Crystal  Symmetry  System  Theory  Remark  Result  measured
ordered Hf1.5Zr0.5N  P-3m1, #164  O_N (next to 6 Hf), 1/12 substitution  r²SCAN  -  N(E) within ~0.4 eV of E_F 0.584 states/eV per atom  -
MnCoGe  P31m  -  r²SCAN  doubtful: it relaxed to a cell whose proportions differ from the given one's by over 8%  N(E) within ~0.4 eV of E_F 0.342 states/eV per atom; spin polarization P close to the Fermi level -4.11 %; largest local spin magnetic moment μ_spin 3.638 μ_B  MnCoGe (hexagonal Ni2In-type, P63/mmc): ordered moment = 2.4 μB (for Mn, NMR)
IrCa6Sr2  Fm-3m, #225  La_Ca, 1/24 substitution  BEEF-vdW  -  N(E) within ~0.4 eV of E_F 0.944 states/eV per atom  -
InPt  Pm-3m, #221  -  rVV10  -  N(E) within ~0.4 eV of E_F 0.418 states/eV per atom  -
Pd2PtZr  P4/mmm, #123  -  r²SCAN  doubtful: the average over energy may be far from the value at the Fermi level itself, and can even change the other way  N(E) within ~0.4 eV of E_F 0.454 states/eV per atom  -
PbTi8O9  R3m, #160  well-separated dopants  r2SCAN+SOC  -  N(E) within ~0.4 eV of E_F 0.323 states/eV per atom  -
Zn3Ag9La  P-1, #2  -  PBEsol  -  N(E) within ~0.4 eV of E_F 0.405 states/eV per atom  -
NiAl8MoTa2  P3m1, #156  -  N12-SX  -  N(E) within ~0.4 eV of E_F 0.194 states/eV per atom  -
CuY2Te  P21/m, #11  Cd_Cu, 1/8 substitution  r²SCAN  -  N(E) within ~0.4 eV of E_F 0.663 states/eV per atom  -
IrBa  R-3m, #166  V_Ba (q = 0), calculated in a cell of 28 atoms  SOGGA11  doubtful  N(E) within ~0.4 eV of E_F 1.121 states/eV per atom; net spin magnetisation per cell 3.746 μ_B  -
Cu10Sn3  P63/m  -  vdW-DF-C09  -  N(E) within ~0.4 eV of E_F 0.224 states/eV per atom  -
CaRu2Zn2B  P4/mmm  -  HSE06  -  N(E) within ~0.4 eV of E_F 0.456 states/eV per atom  -
Mo3TiS7Se  Pm, #6  Cl_S (site 6 of 7), 1/28 substitution  vdW-DF2  -  N(E) within ~0.4 eV of E_F 0.316 states/eV per atom  -
MgBa3O  Pm-3m, #221  Sn_Mg, 1/8 substitution  HSE06  -  N(E) within ~0.4 eV of E_F 0.704 states/eV per atom  -
RhPdCr6  Pm-3, #200  -  LDA (VWN)  -  N(E) within ~0.4 eV of E_F 1.323 states/eV per atom  -
RePuB2  Pnma, #62  -  PBEsol  -  N(E) within ~0.4 eV of E_F 1.416 states/eV per atom; largest local spin magnetic moment μ_spin 3.971 μ_B  -
Sn4TiPd3La2  C222, #21  Pb_Sn (site 2 of 3), 1/12 substitution  r2SCAN+SOC  -  N(E) within ~0.4 eV of E_F 0.511 states/eV per atom  -
ZnPd4Sr2Si3  P-4m2, #115  Bi_Si (4-fold site), 1/12 substitution  r2SCAN-L  -  N(E) within ~0.4 eV of E_F 0.490 states/eV per atom  -
ordered Y2NiAl0.5Ga0.5  P4/mmm, #123  -  BEEF-vdW  -  N(E) within ~0.4 eV of E_F 0.656 states/eV per atom  -
MoW5V6  Immm, #71  -  BEEF-vdW  -  N(E) within ~0.4 eV of E_F 0.900 states/eV per atom  -
ordered Zr0.25Ti0.75Fe  P4/mmm, #123  Fe_Ti (q = 0) (site 3 of 3), calculated in a cell of 32 atoms  optPBE-vdW  -  N(E) within ~0.4 eV of E_F 0.539 states/eV per atom; spin polarization P close to the Fermi level 10.76 %; net spin magnetisation per cell 4.755 μ_B; largest local spin magnetic moment μ_spin 2.811 μ_B  -
Y5Ge3C  P63/mcm, #193  Si_Ge, 1/12 substitution  r²SCAN  -  N(E) within ~0.4 eV of E_F 0.486 states/eV per atom  -
Mn6GdCe2Si6  Fmmm, #69  -  PBEsol  -  N(E) within ~0.4 eV of E_F 1.283 states/eV per atom; spin polarization P close to the Fermi level -4.91 %; largest local spin magnetic moment μ_spin 6.784 μ_B; energy of mixing ΔE_mix (reference states: GdMn2Si2 and CeMn2Si2, both in space group I4/mmm) -1.720 meV per atom  -
InHg2SrSb  C2/m, #12  -  PBEsol  -  N(E) within ~0.4 eV of E_F 0.297 states/eV per atom  -
Ba4LaSn3O12  Im-3m  -  HISS  -  N(E) within ~0.4 eV of E_F 0.617 states/eV per atom  -
Zr5NiSb3  P63/mcm  Sc substituting for Zr (8-fold site), 1 in 20  HSE12s  -  N(E) within ~0.4 eV of E_F 0.512 states/eV per atom  -
PtIrLa3  C2/m, #12  Fe_Pt, 1/6 substitution  HSE06  -  N(E) within ~0.4 eV of E_F 0.568 states/eV per atom  -
In5PdCa  P4/mmm, #123  -  r2SCAN+rVV10  -  N(E) within ~0.4 eV of E_F 0.320 states/eV per atom  -
Zr8NO3  C2/m, #12  -  r2SCAN+D3(BJ)-ATM  -  N(E) within ~0.4 eV of E_F 0.411 states/eV per atom  -
Hf3Ba3AsP5  Cm, #8  -  r²SCAN  -  N(E) within ~0.4 eV of E_F 0.151 states/eV per atom; G_VRH 47.76 GPa; E_VRH 118.3 GPa; energy of mixing ΔE_mix (reference states: BaHfAs2 and BaHfP2, both in space group R-3m) 1.501 meV per atom; Poisson's ratio (Voigt–Reuss–Hill average) 0.238; longitudinal sound velocity v_l (polycrystalline) 4.611 km s⁻¹  -
NiPt4La  P-31m, #162  Ga_Pt (6-fold site), 1/24 substitution  HSE06  -  N(E) within ~0.4 eV of E_F 0.523 states/eV per atom  -
ordered Zr0.5Ti0.5Pd7  P4/mmm, #123  V_Pd (q = 0) (site 1 of 5), calculated in a cell of 32 atoms  HSE06  -  N(E) within ~0.4 eV of E_F 0.638 states/eV per atom  -